Computed values

Q: What does PET-OMat-S (machine-learned potential) give for NbFeSb half-Heusler ([001]–[110] shear strain: +2.25%) (remark: without LO-TO splitting)?
A: The highest-frequency Γ mode without LO–TO splitting is 274 cm-1.

Task: estimate the r2SCAN result for trigonal Cu$_{2}$InScO$_{4}$ (P-3m1, trigonal) (with the lattice vectors of Cu$_{2}$InAlO$_{4}$) (remark: without LO-TO splitting).
Answer: highest-frequency Γ mode without LO–TO splitting 812 cm-1

Experiment gives unstrained PbTe (Fm-3m) a highest zone-centre phonon of 31.69 cm⁻¹ (300 K, zone-centre TO phonon).
Q: What does PBE give for altaite (PbTe) (-0.5% (110) biaxial strain) (remark: without LO-TO splitting)?
A: The highest-frequency Γ mode without LO–TO splitting is 35 cm-1.

Task: estimate the AM05 result for rock salt TaC (remark: without LO-TO splitting).
Answer: highest-frequency Γ mode without LO–TO splitting 566 cm-1

Q: What does PET-MAD-S 1.6 (machine-learned potential) give for WMo2Si6 (C222) (+2% uniaxial strain along [100], other dimensions held) (remark: without LO-TO splitting)?
A: The highest-frequency Γ mode without LO–TO splitting is 411 cm-1.

Task: estimate the rev-vdW-DF2 result for trigonal PbSnCO (P3m1, trigonal) (remark: without LO-TO splitting).
Answer: highest-frequency Γ mode without LO–TO splitting 558 cm-1

Task: estimate the LDA result for W2SeTe3 (P-6m2) (remark: without LO-TO splitting).
Answer: highest-frequency Γ mode without LO–TO splitting 279 cm-1

Q: What does MACE-MPA-0 (machine-learned potential) give for orthorhombic Sr$_{2}$OsO$_{2}$S$_{2}$ (Imm2, orthorhombic) (remark: without LO-TO splitting)?
A: The highest-frequency Γ mode without LO–TO splitting is 601 cm-1.

Q: What does SevenNet-l3i5 (machine-learned potential) give for tetragonal BaPbHf$_{2}$O$_{6}$ (P4/mmm, tetragonal) (remark: without LO-TO splitting)?
A: The highest-frequency Γ mode without LO–TO splitting is 710 cm-1.

Q: What does LDA give for rhombohedral B$_{2}$NP (R3m, rhombohedral) (-0.8% (0001) biaxial strain) (remark: without LO-TO splitting)?
A: The highest-frequency Γ mode without LO–TO splitting is 1005 cm-1.

As measured, unstrained CdF2 (Fm-3m) has a highest zone-centre phonon of 315 cm⁻¹ (300 K, Raman scattering).
Q: What does PBE give for PbCl2-type CdF$_{2}$ (with the lattice vectors of CaF$_{2}$) (remark: without LO-TO splitting)?
A: The highest-frequency Γ mode without LO–TO splitting is 376 cm-1.

Task: estimate the PET-MAD-S 1.6 (machine-learned potential) result for trigonal CuInNF (P3m1, trigonal) (remark: without LO-TO splitting).
Answer: highest-frequency Γ mode without LO–TO splitting 573 cm-1

Task: estimate the PBE result for cubic Ce$_{3}$Sn (Pm-3m, cubic) (remark: without LO-TO splitting).
Answer: highest-frequency Γ mode without LO–TO splitting 126 cm-1

Q: What does PBEsol give for PbAlS2F (P4/mmm) (+2.25% shear strain between [001] and [100]) (remark: without LO-TO splitting)?
A: The highest-frequency Γ mode without LO–TO splitting is 464 cm-1.

Q: What does PBEsol give for InBN2 (P3m1) (remark: without LO-TO splitting)?
A: The highest-frequency Γ mode without LO–TO splitting is 1135 cm-1.

Q: What does AM05 give for WSiC2 (P63mc) (remark: without LO-TO splitting)?
A: The highest-frequency Γ mode without LO–TO splitting is 796 cm-1.

Task: estimate the r2SCAN+rVV10 result for rhombohedral Bi$_{2}$Te$_{2}$S (R-3m, rhombohedral) (+3.6% (0001) biaxial strain) (remark: without LO-TO splitting).
Answer: highest-frequency Γ mode without LO–TO splitting 189 cm-1

Task: estimate the PET-OMat-S (machine-learned potential) result for cubic MoRuSi (F-43m, cubic) (remark: without LO-TO splitting).
Answer: highest-frequency Γ mode without LO–TO splitting 306 cm-1

Task: estimate the PBE result for trigonal MgZn$_{2}$S$_{2}$Se (P3m1, trigonal) ((0001) plane strained biaxially by +3%, remaining dimensions unchanged) (remark: without LO-TO splitting).
Answer: highest-frequency Γ mode without LO–TO splitting 322 cm-1

Q: What does PBEsol give for cubic SrHF (F-43m, cubic) ((001) plane strained biaxially by +1.5%, remaining dimensions unchanged) (remark: without LO-TO splitting)?
A: The highest-frequency Γ mode without LO–TO splitting is 810 cm-1.

Experiment gives SrSe (Fm-3m) a zone-centre TO phonon of 141 cm⁻¹.
Task: estimate the r2SCAN result for rock salt SrSe (remark: without LO-TO splitting).
Answer: highest-frequency Γ mode without LO–TO splitting 136 cm-1

Task: estimate the r2SCAN result for B2 RhAl (remark: without LO-TO splitting).
Answer: highest-frequency Γ mode without LO–TO splitting 291 cm-1

Task: estimate the PBEsol result for trigonal GeSi$_{11}$ (P3m1, trigonal) (remark: without LO-TO splitting).
Answer: highest-frequency Γ mode without LO–TO splitting 504 cm-1

As measured, In2S3 (beta, I41/amd) has a highest zone-centre phonon of 368 cm⁻¹ (300 K, Raman).
Task: estimate the PET-OMat-S (machine-learned potential) result for In2S3 (Cc) (remark: without LO-TO splitting).
Answer: highest-frequency Γ mode without LO–TO splitting 339 cm-1